Simulation summary

| crystal | symmetry | case | theory | transverse speed of sound in a polycrystal [km/s] | elastic Debye temperature [K] | observed |
|---|---|---|---|---|---|---|
| Mg₄SSe₂Te | Amm2 | - | DFT-LDA | 2.147 | 242.5 | - |
| InN | F4̄3m | - | MACE-MPA-0 (machine-learned potential) | 2.666 | 351.0 | InN (P63mc): Debye temperature 660 K (298 K) |
| Ag₂InAlSe₄ | Ama2 | - | MACE-MPA-0 (machine-learned potential) | 1.504 | 168.0 | - |
| Sc | P6/mmm | - | GGA-PBEsol | 3.006 | 348.3 | Sc (P63/mmc): transverse speed of sound 3.07 km/s (polycrystal, transducer transit time), Debye temperature 359 K |
| GeSi₇ | Pm | - | r²SCAN | 4.939 | 594.6 | - |
| HfSi | Cmmm | with the lattice vectors of TiSi | GGA-PBE | 2.809 | 383.7 | - |
| SnGeC₆ | P4̄2m | - | GGA-PBEsol | 5.540 | 858.4 | - |
| YSc2In2N5 | Amm2 | - | PET-OMAD-S (machine-learned potential) | 4.170 | 594.4 | - |
| TaSi | Cmmm | - | GGA-PBEsol | 2.870 | 383.2 | - |
| Al₃P₂As | P3m1 | - | PBEsol+D3(BJ) | 3.867 | 466.7 | - |
| YGaAl2O6 | R32 | R3 order with 75% unlike pairs | MACE-MPA-0 (machine-learned potential) | 4.045 | 616.3 | - |
| TiNbN2 | Pmm2 | - | GGA-PBEsol | 5.172 | 790.5 | - |
| CuAu-ordered GaAlAs₂ | P4̄m2 | - | GGA-PBE | 3.052 | 351.0 | - |
| CSi₉ | I4̄ | - | GGA-PBE | 5.468 | 688.1 | - |
| CSi3 | Cmcm | - | GGA-PBEsol | 4.546 | 617.4 | - |
| SnGe | F4̄3m | - | r²SCAN | 2.555 | 275.0 | - |
| LuHf₂Zr | Pmm2 | - | GGA-PBEsol | 2.212 | 257.5 | - |
| YN | P6₃/mmc | starting prototype: NiAs | GGA-PBE | 3.902 | 522.0 | - |
| ZnTe₂O₅ | Pbcn | - | r²SCAN | 2.377 | 323.1 | - |
| SnSi₇C₈ | P3m1 | - | GFN1-xTB (tight binding) | 5.830 | 852.2 | - |
| rock-salt HgTe | Fm-3m | started as R-3m | GGA-PBE | 1.327 | 143.9 | HgTe (zinc blende, F-43m): Debye temperature 142 K (from elastic constants) |
| ZrSe2 | Pca21 | - | rVV10 | 2.312 | 267.0 | - |
| AlN | P6₃/mmc | - | PBEsol+D3 | 6.941 | 1119 | AlN (wurtzite, P63mc): transverse speed of sound 6333 m/s, Debye temperature 962 K (for T < 300 K) |
| ScAlO3 | R3 | R3 order with 62% unlike pairs | MACE-MPA-0 (machine-learned potential) | 4.980 | 760.6 | ScAlO3 (perovskite, Pnma): transverse speed of sound 5.72 km/s (isotropic aggregate value) |